Computed values

Formula; Symmetry; Case; Theory; Remark; Result; experiment
calcite-type FeBO3; -; [0001] axis strained uniaxially by +0.8%; r2SCAN; not the ground state; "lattice constant a 4.637 Å; lattice constant c 14.60 Å; density 4.202 g/cm³; mean distance to the nearest neighbour 1.511 Å; shortest distance from O to its first shell of neighbours 1.379 Å; longest distance from O to its first shell of neighbours 1.379 Å"; "unstrained FeBO3 (calcite structure, R-3c): a = 4.626, c = 14.496 Å; unstrained FeBO3 (trigonal, R-3c): density = 4.28 g/cm³ (298 K, X-ray density)"
B1 HfN; -; -; LDA; -; "lattice constant a 4.464 Å; density 14.37 g/cm³; mean distance to the nearest neighbour 2.232 Å"; a = 4.527 Å (powder X-ray diffraction), density = 13.9 g/cm³ (cubic)
W3Mo5N8; Cm; +1% biaxial strain in the (001) plane; PBE; -; "lattice constant a 10.05 Å; lattice constant b 5.805 Å; lattice constant c 5.667 Å; density 11.49 g/cm³; mean distance to the nearest neighbour 2.168 Å; shortest distance from W to its first shell of neighbours 2.142 Å"; -
TiMoNi2Si4; P2/m, no. 10; -; PBE; -; "lattice constant a 4.532 Å; lattice constant b 3.405 Å; lattice constant c 6.940 Å; density 5.791 g/cm³; mean distance to the nearest neighbour 2.415 Å; β of the conventional cell 90.33 °"; -
Ti; Fm-3m; -; PBEsol; -; "lattice constant a 4.060 Å; density 4.751 g/cm³; mean distance to the nearest neighbour 2.871 Å"; "Ti (P63/mmc): density = 4.5 g/cm³ (298 K); Ti (fcc, Fm-3m): a = 4.02 Å (film, nanostructure, nanocrystalline, initial growth stage, ion-beam sputtered)"
CeCu2Ge2; I4/mmm, no. 139; ε_biax = +1.5% in the (001) plane; PBE; -; "lattice constant a 4.227 Å; lattice constant c 10.06 Å; density 7.623 g/cm³; mean distance to the nearest neighbour 2.619 Å; shortest distance from Ce to its first shell of neighbours 3.239 Å; longest distance from Ce to its first shell of neighbours 3.285 Å"; unstrained CeCu2Ge2 (I4/mmm): a = 4.17, c = 10.21 Å (X-ray powder diffraction at room temperature)
CuSbSe2; R3m, no. 160; external pressure of 2 GPa; PBE; -; "lattice constant a 4.067 Å; lattice constant c 21.43 Å; density 5.571 g/cm³; mean distance to the nearest neighbour 2.496 Å; shortest distance from Cu to its first shell of neighbours 2.364 Å; longest distance from Cu to its first shell of neighbours 2.484 Å"; -
MoVS3Se; P3m1; +1.5% uniaxial strain along [1-100]; PBE+D3(BJ); -; "lattice constant a 3.210 Å; lattice constant c 12.03 Å; density 5.031 g/cm³; mean distance to the nearest neighbour 2.393 Å; shortest distance from Se to its first shell of neighbours 2.482 Å; longest distance from Se to its first shell of neighbours 2.493 Å"; -
ordered Cd0.75Hg0.25Se0.25S0.25Te0.5; P3m1, no. 156; -; PBEsol; -; "lattice constant a 4.410 Å; lattice constant c 14.45 Å; density 6.168 g/cm³; mean distance to the nearest neighbour 2.650 Å"; -
Hg3Zn3S5Se; P3m1, no. 156; -; PBEsol; -; "lattice constant a 3.971 Å; lattice constant c 19.97 Å; density 6.313 g/cm³; mean distance to the nearest neighbour 2.405 Å"; -
sulvanite-type Cu3TaSe4; P-43m, no. 215; [111] axis strained uniaxially by +2.4%; r2SCAN; -; "lattice constant a 5.689 Å; density 6.203 g/cm³; mean distance to the nearest neighbour 2.443 Å; shortest distance from Se to its first shell of neighbours 2.442 Å; longest distance from Se to its first shell of neighbours 2.471 Å; mean transverse strain -0.614 %"; unstrained Cu3TaSe4 (P-43m): a = 5.661 Å (single crystal, 298 K, single-crystal X-ray diffraction)
CaAl2Ge2; P-3m1; -; PBE; -; "lattice constant a 4.205 Å; lattice constant c 7.160 Å; density 3.625 g/cm³; mean distance to the nearest neighbour 2.657 Å; shortest distance from Ca to its first shell of neighbours 3.056 Å; longest distance from Ca to its first shell of neighbours 3.056 Å"; a = 4.176, c = 7.177 Å (293 K, diffraction)